Calculated properties

* t-ZrO<sub>2</sub>, neutral vacancy on the Zr sublattice (V<sub>Zr</sub>), 24-atom cell: PBE0@PBE calculated widest band gap in the vicinity of the Fermi level 2.975 eV, calculated energy separation between the highest filled and lowest empty states 2.653 eV, total spin magnetic moment of the cell 4 μ_B, maximum local spin moment 0.440 μ_B; vs experiment: undoped ZrO2 (tetragonal, P42/nmc): band gap 5.8 eV
* ordered Mg<sub>0.5</sub>Hg<sub>0.5</sub>Se in P3m1, #156, neutral vacancy on the Se sublattice (V<sub>Se</sub>) (next to 3 Hg and 1 Mg), 36-atom cell: HSE06@PBE calculated widest band gap in the vicinity of the Fermi level 1.870 eV, calculated energy separation between the highest filled and lowest empty states 1.870 eV
* ZnO in P4<sub>2</sub>/mnm, #136, neutral Li interstitial defect (Li<sub>i</sub>), 32-atom cell: rev-vdW-DF2 calculated widest band gap in the vicinity of the Fermi level 0.749 eV, calculated energy separation between the highest filled and lowest empty states 0.000 eV; vs experiment: undoped ZnO (hexagonal): band gap 3.2 eV (300 K, direct)
* In3AlO6 in R3, Pb substituting for Al, 1 in 4: DFT-r2SCAN calculated widest band gap in the vicinity of the Fermi level 1.172 eV, calculated energy separation between the highest filled and lowest empty states 0.000 eV
* LaYAl<sub>2</sub>O<sub>6</sub> in R32, #155, Hf at the Y position (Hf<sub>Y</sub>), 1 in 4: DFT-PBEsol (remark: doubtful: the moment doesn't fit the electron count, so bands are partly filled on this k-mesh) calculated widest band gap in the vicinity of the Fermi level 4.309 eV, calculated energy separation between the highest filled and lowest empty states 0.000 eV
* HfZrSnS6 in P3m1: DFT (LDA) calculated widest band gap in the vicinity of the Fermi level 0.643 eV, calculated energy separation between the highest filled and lowest empty states 0.643 eV
* SnGeSiN<sub>4</sub> in Pm, #6, neutral Ge-on-Si antisite defect (Ge<sub>Si</sub>) (site 1 of 2), 28-atom cell: HSE06@PBE (remark: doubtful) calculated widest band gap in the vicinity of the Fermi level 2.919 eV
* Ge3Si7 in Cm: DFT-PBE calculated widest band gap in the vicinity of the Fermi level 0.553 eV, calculated energy separation between the highest filled and lowest empty states 0.553 eV; vs experiment: Si0.70Ge0.30 (alloy, amorphous): optical gap 1.5 eV (film, hydrogenated amorphous alloy)
* InGaO3 in R-3, Cl substituting for O, 1 in 24: DFT-PBE calculated widest band gap in the vicinity of the Fermi level 1.201 eV, calculated energy separation between the highest filled and lowest empty states 0.000 eV; vs experiment: undoped InGaO3 (β-Ga2O3 type, C2/m): band gap 3.3 eV (approximate)
* Mn<sub>5</sub>O<sub>8</sub> in C2/m, #12: DFT-HSE06 (remark: doubtful: this method may have relaxed the cell to another structure than the given one) calculated widest band gap in the vicinity of the Fermi level 1.160 eV, calculated energy separation between the highest filled and lowest empty states 1.160 eV, maximum local spin moment 3.913 μ_B; vs experiment: ordered moment 3.8 μB (for Mn, give or take 0.2, the largest of three sites, at 9 K, by neutron diffraction, on a powder)
* Ba<sub>2</sub>LaSbO<sub>6</sub> in R-3, #148: HSEsol calculated widest band gap in the vicinity of the Fermi level 5.789 eV, calculated energy separation between the highest filled and lowest empty states 5.789 eV
* Y<sub>2</sub>GaAlN<sub>4</sub> in P2/m, #10, Pb at the Ga position (Pb<sub>Ga</sub>), 1 in 4: DFT-PBEsol calculated widest band gap in the vicinity of the Fermi level 1.120 eV, calculated energy separation between the highest filled and lowest empty states 0.000 eV
* Mg<sub>4</sub>TeO<sub>7</sub> in F-43m, #216: DFT-HSE06 calculated widest band gap in the vicinity of the Fermi level 2.335 eV, calculated energy separation between the highest filled and lowest empty states 2.335 eV
* calcite-type GaBO3 in R-3c, N substituting for O, 16.7% N: HSE06@PBE (remark: doubtful) calculated widest band gap in the vicinity of the Fermi level 2.680 eV
* Si<sub>2</sub>N<sub>2</sub>O in Cmc2<sub>1</sub>, #36: HSE06@PBE calculated widest band gap in the vicinity of the Fermi level 6.504 eV, calculated energy separation between the highest filled and lowest empty states 6.504 eV
* ordered Si<sub>0.5</sub>Ge<sub>0.5</sub> in Pm, #6: DFT-PBE calculated widest band gap in the vicinity of the Fermi level 0.297 eV, calculated energy separation between the highest filled and lowest empty states 0.297 eV; vs experiment: Si0.5Ge0.5 (alloy, amorphous): optical gap 1.43 eV (film, hydrogenated a-Si,Ge:H, about 50 at.% Ge, magnetron sputtered, Tauc plot)
* ordered Hf<sub>0.75</sub>Zr<sub>0.25</sub>O<sub>2</sub> in P-4m2, #115: LAK calculated widest band gap in the vicinity of the Fermi level 5.095 eV, calculated energy separation between the highest filled and lowest empty states 5.095 eV
* MgCd2Zn3O6 in C2: PBEsol+D3 calculated widest band gap in the vicinity of the Fermi level 0.454 eV, calculated energy separation between the highest filled and lowest empty states 0.454 eV
* ordered Sn<sub>0.5</sub>Si<sub>0.5</sub>O<sub>2</sub> in Pc, #7, neutral vacancy on the O sublattice (V<sub>O</sub>) (site 2 of 4), 24-atom cell: DFT-PBEsol calculated widest band gap in the vicinity of the Fermi level 2.254 eV, calculated energy separation between the highest filled and lowest empty states 2.254 eV
* Zn<sub>6</sub>SSe<sub>5</sub> in P3m1, #156, neutral vacancy on the Se sublattice (V<sub>Se</sub>) (site 1 of 5), 48-atom cell: DFT (LDA) (remark: doubtful) calculated widest band gap in the vicinity of the Fermi level 1.156 eV
* Sc<sub>4</sub>Y<sub>3</sub>N<sub>7</sub> in C2/m, #12, neutral vacancy on the Y sublattice (V<sub>Y</sub>) (site 1 of 2), 42-atom cell: DFT-HSE06 (remark: doubtful: the moment doesn't fit the electron count, so bands are partly filled on this k-mesh) calculated widest band gap in the vicinity of the Fermi level 1.040 eV, calculated energy separation between the highest filled and lowest empty states 0.000 eV, total spin magnetic moment of the cell 1.5 μ_B, maximum local spin moment 0.410 μ_B
* W<sub>2</sub>S<sub>2</sub>SeTe in P3m1, #156: HSE06@PBE calculated widest band gap in the vicinity of the Fermi level 1.069 eV, calculated energy separation between the highest filled and lowest empty states 1.069 eV
* MgZnSiO<sub>4</sub> in Imma, #74: HSE06+D3(BJ) calculated widest band gap in the vicinity of the Fermi level 4.736 eV, calculated energy separation between the highest filled and lowest empty states 4.736 eV
* rhombohedral KNbO<sub>3</sub> in R3m, #160: HSE06@PBE calculated widest band gap in the vicinity of the Fermi level 4.026 eV, calculated energy separation between the highest filled and lowest empty states 4.026 eV
* TiO<sub>2</sub> in C222<sub>1</sub>, #20, neutral vacancy on the Ti sublattice (V<sub>Ti</sub>), 36-atom cell: HSEsol (remark: doubtful) calculated widest band gap in the vicinity of the Fermi level 1.833 eV; vs experiment: undoped TiO2 (phase not stated): band gap 3.2 eV (bulk)
* ordered CdS<sub>0.6</sub>Se<sub>0.4</sub> in Cm, #8, neutral vacancy on the Se sublattice (V<sub>Se</sub>) (site 2 of 2), 30-atom cell: GLLB-SC calculated widest band gap in the vicinity of the Fermi level 1.767 eV, calculated energy separation between the highest filled and lowest empty states 1.767 eV
* ordered Sb<sub>2</sub>S<sub>2.5</sub>Se<sub>0.5</sub> in P1, #1: PBE0 calculated widest band gap in the vicinity of the Fermi level 1.093 eV, calculated energy separation between the highest filled and lowest empty states 1.093 eV
* NaH in Fm-3m, Li substituting for Na, 1 in 16: HSE06@PBE calculated widest band gap in the vicinity of the Fermi level 4.720 eV, calculated energy separation between the highest filled and lowest empty states 4.720 eV
* Ga4Al2P3As3 in Cm, neutral Ga vacancy (site 1 of 4), 36-atom cell: WC calculated widest band gap in the vicinity of the Fermi level 0.855 eV, calculated energy separation between the highest filled and lowest empty states 0.000 eV
* K<sub>2</sub>Sn<sub>2</sub>O<sub>3</sub> in I2<sub>1</sub>3, #199: WC calculated widest band gap in the vicinity of the Fermi level 1.114 eV, calculated energy separation between the highest filled and lowest empty states 1.114 eV
* WMoSSe3 in Cm, neutral Se interstitial, 24-atom cell: PBE0@PBE calculated widest band gap in the vicinity of the Fermi level 1.430 eV, calculated energy separation between the highest filled and lowest empty states 1.430 eV
* MgZn<sub>4</sub>Se<sub>3</sub>Te<sub>2</sub> in Cm, #8: HSE06@PBE calculated widest band gap in the vicinity of the Fermi level 2.055 eV, calculated energy separation between the highest filled and lowest empty states 2.055 eV